Benchmark for SiO2 (P42/mnm)

Lattice thermal conductivity at 300 K: calculated: Boltzmann equation in PET-MAD, on a structure that the potential relaxed and DFT didn't, by the Boltzmann equation in a learned potential 74.59 W/(m K) | experiment: 80 W/(m K) (thermal conductivity, single crystal, 295 K, time-domain thermoreflectance)